DFT results

Compound; Symmetry; Case; Method; Remark; Result; experiment
Ag2ZnSnS4; I-4; at 4 GPa; HSE06 hybrid DFT; -; average volume per atom 21.9 A^3/atom; -
orthorhombic WSnO5; Amm2; -; MACE-MPA-0 (machine-learned potential); -; lowest Γ-point phonon frequency excluding acoustic modes (imaginary reported as negative) -60.82 cm^-1; -
CaMgSi2N4; I-4; -; DFT (PBEsol); -; "Hill-averaged shear modulus G_H 79.66 GPa; VRH Young's modulus 202.1 GPa; elastic stiffness coefficient c11 344.3 GPa; elastic stiffness coefficient c12 73.08 GPa; elastic stiffness coefficient c13 124.5 GPa"; -
Cs2HfBr4I2; I4/mmm; -; DFT (PBEsol); doubtful; conduction-band effective mass 1.19 m₀; -
orthorhombic Sr3BaSbBr5; Imm2; -2.4% biaxial strain parallel to (010); DSH; -; calculated band gap 2.74 eV; -
Cu3Au3Ga2; Fmmm; -; PBEsol+D3(BJ); doubtful: it includes the strain energy of another functional's geometry; E_form -0.10 eV per atom; -
trigonal Be3Cd3Se4Te2; P3m1; -; r2SCAN meta-GGA; -; "unit-cell edge length a 4.082 angstrom; lattice constant c 20.52 angstrom; ρ_calc 5.244 g/cm^3; average nearest-neighbour interatomic distance 2.410 angstrom"; -
tetragonal BaKSF; P4/nmm; -; r2SCAN meta-GGA; without LO-TO splitting; highest optical phonon frequency at Γ 301 cm^-1; -
Ca2CdAl7; P4mm; -; SG4; -; calculated band gap 0.00 eV; -
cubic AlMnTe; F-43m; fixed MnRhTe cell; TM; -; net magnetic moment μ 1.02 μB per atom; -
rhombohedral Ga2PSb; R3m; -; DFT-LDA; -; average volume per atom 23.9 A^3/atom; -
trigonal Al2Fe3Ge; P-3m1; -; PET-OMat-S (machine-learned potential); -; lowest Γ-point phonon frequency excluding acoustic modes (imaginary reported as negative) 169.6 cm^-1; -
rhombohedral V5Si; R-3m; -; HSE06 hybrid DFT; doubtful: the cells may differ in a second way, such as a distortion that only some of them made, so their differences needn't come from the stated change; lowest Γ-point phonon frequency excluding acoustic modes (imaginary reported as negative) 73.82 cm^-1; -
tetragonal Ga2Zn2Ir2TiHf; P-4m2; -; DFT (PBEsol); -; K_0 178 GPa; -
tetragonal Al2GaN3; I-4m2; -; PET-OMat-S (machine-learned potential); -; "directionally averaged lattice thermal conductivity κ_L at 300 K 106.0 W/m-K; phonon thermal conductivity perpendicular to the c-axis at 300 K 124.6 W/m-K; mean phonon thermal conductivity κ_ph at 300 K, excluding phonon-isotope scattering 110.9 W/m-K"; -
CsZn4P2As; P4/mmm; on the lattice of CsCd4P2As; MGGAC; -; average DOS within approximately ±0.2 eV of the Fermi level 0.108 states/eV per atom; -
tetragonal AlLaGe; I41md; -; PET-OMat-S (machine-learned potential); -; average volume per atom 23.7 A^3/atom; volume 23.23 Å³/atom (diffraction)
MgZrCo; Cmcm; -; r2SCAN meta-GGA; -; E_form -0.13 eV per atom; -
LiZrIrPb; F-43m; -; HSE06 hybrid DFT; doubtful: it includes the strain energy of another functional's geometry; E_form -0.69 eV per atom; -
cubic CuPd2Al; Fm-3m; -; HSE06 hybrid DFT; without LO-TO splitting; highest optical phonon frequency at Γ 257 cm^-1; -
Pt2AgGa; P4/mmm; -; PET-OMat-S (machine-learned potential); -; "elastic stiffness coefficient c44 53.77 GPa; VRH Poisson's ratio 0.348; v_L (polycrystal) 3.898 km/s; transverse elastic wave velocity in the polycrystal 1.883 km/s; θ_D from elastic constants 251.1 K"; -
tetragonal BiAg3Te4; I4/mmm; -; PET-OMat-S (machine-learned potential); without LO-TO splitting; highest optical phonon frequency at Γ 136 cm^-1; -
monoclinic Al2PSb; Cm; -; HSE06 hybrid DFT; -; "unit-cell edge length a 13.59 angstrom; b-axis length 4.109 angstrom; lattice constant c 7.134 angstrom; ρ_calc 3.499 g/cm^3; average nearest-neighbour interatomic distance 2.448 angstrom; β (conventional cell) 100.1 degrees"; -
trigonal SnSb4Te7; P-3m1; -; rVV10; -; average volume per atom 34.0 A^3/atom; -